Computed values

tetragonal tin antimonide [P4/mmm, tetragonal], uniaxial [110] strain of -0.75% by r2SCAN meta-GGA → calculated VBM–CBM gap 0.00 eV [measured: unstrained SnSb (phase not stated): band gap = 0 eV (a metal, no gap)]
Ga3TeSeS, sheet, +1.5% biaxial strain in its plane by PBE0@PBE → calculated VBM–CBM gap 2.90 eV
tetragonal BrClH2Sr2 [P4mm, tetragonal], uniaxial [100] strain of -0.8% by HSE06@PBE → calculated VBM–CBM gap 5.06 eV
silicon monophosphide, sheet, under an in-plane biaxial strain of +1% by HSE06@PBE → calculated VBM–CBM gap 2.45 eV
cubic niobium(III) nitride [Fm-3m, cubic], 5 GPa by r2SCAN meta-GGA → calculated VBM–CBM gap 0.00 eV [measured: NbN (Fm-3m) at ambient pressure: band gap = 0 eV (a metal, no gap)]
trigonal silicon(IV) selenide [P3_121, trigonal] by GGA-PBEsol → calculated VBM–CBM gap 1.42 eV [measured: SiSe2 (phase not stated): band gap = 2.4 eV]
tetragonal GeO4Si [P-42_1m, tetragonal], biaxial ε∥ = +2.4%, (001) plane by rSCAN → calculated VBM–CBM gap 3.45 eV
hexagonal GeSi [P-6m2, hexagonal], biaxial ε∥ = -1%, (10-10) plane by HSE06@PBE → calculated VBM–CBM gap 0.77 eV [measured: Si0.5Ge0.5 (alloy, amorphous): optical gap = 1.45 eV (film, hydrogenated a-Si,Ge:H, about 50 at.% Ge, glow discharge, Tauc plot)]
magnesium scandium sulfide thiospinel by HSE06 hybrid DFT → calculated VBM–CBM gap 2.62 eV [measured: band gap = 3.0 eV (powder, 300 K, optical)]
SrHfO3 [Cmcm] by HSE06@PBE → calculated VBM–CBM gap 5.71 eV [measured: SrHfO3 (cubic perovskite, Pm-3m): band gap = 6.1 eV]
fcc Ca [Fm-3m], -3% uniaxial strain along [001], other dimensions held by GGA-PBE → calculated VBM–CBM gap 0.00 eV [measured: unstrained Ca (fcc, Fm-3m): band gap = 0 eV (a metal, no gap)]
trigonal Cd2SeTe [P3m1, trigonal] by GGA-PBE → calculated VBM–CBM gap 0.17 eV
double perovskite AgCs2F6In, uniaxial [001] strain of -3% by GGA-PBE → calculated VBM–CBM gap 1.98 eV
orthorhombic Hf2O16Si4SnZr [Immm, orthorhombic], biaxial ε∥ = -3.6%, (001) plane by GGA-PBE → calculated VBM–CBM gap 2.39 eV
hcp metallic silver [P6_3/mmc, hexagonal], -3.6% (0001) biaxial strain, out-of-plane dimension fixed by PBE+D3(BJ) → calculated VBM–CBM gap 0.00 eV [measured: unstrained Ag (Fm-3m): band gap = 0 eV (a metal, no gap)]
orthorhombic O4SiSn [Cmmm, orthorhombic], +3% (001) biaxial strain, out-of-plane dimension fixed by HSE06@PBE → calculated VBM–CBM gap 3.32 eV
cubic dilithium oxide [Fm-3m, cubic], 16 GPa by r2SCAN meta-GGA → calculated VBM–CBM gap 5.98 eV [measured: Li2O (Fm-3m) at ambient pressure: band gap = 8.0 eV]
cubic dicopper sulfide [Pn-3m, cubic] by HSE06+D4 → calculated VBM–CBM gap 2.57 eV [measured: Cu2S (P21/c): band gap = 1.2 eV (indirect)]
Sb2S3, sheet, -2% uniaxial strain in its plane, at right angles to a shortest lattice vector by HSE06 hybrid DFT → calculated VBM–CBM gap 1.73 eV
orthorhombic BiCuS2 [Pnma, orthorhombic] by PBE+D3 → calculated VBM–CBM gap 0.51 eV [measured: band gap = 1.65 eV]
tetragonal bismuth oxyselenide [I4/mmm, tetragonal], uniaxial [001] strain of -2.4% by GW (G₀W₀@PBE) → calculated VBM–CBM gap 1.02 eV
monoclinic AlGa3N4 [Pm, monoclinic], 33% unlike-species pairs, Pm ordering by DFT-LDA → calculated VBM–CBM gap 2.41 eV [measured: Al0.25Ga0.75N (alloy, amorphous): optical gap = 4.1 eV (film, from transmission cutoff near 300 nm, UV-visible transmission)]
ZrSSe, sheet by GGA-PBEsol → calculated VBM–CBM gap 0.57 eV
rhombohedral caesium hexafluorobismuthate [R-3, rhombohedral], sheared by +5.4% between the [1-100] and [0001] axes by HSE06@PBE (remark: doubtful: the cell may not be fully relaxed) → calculated VBM–CBM gap 5.04 eV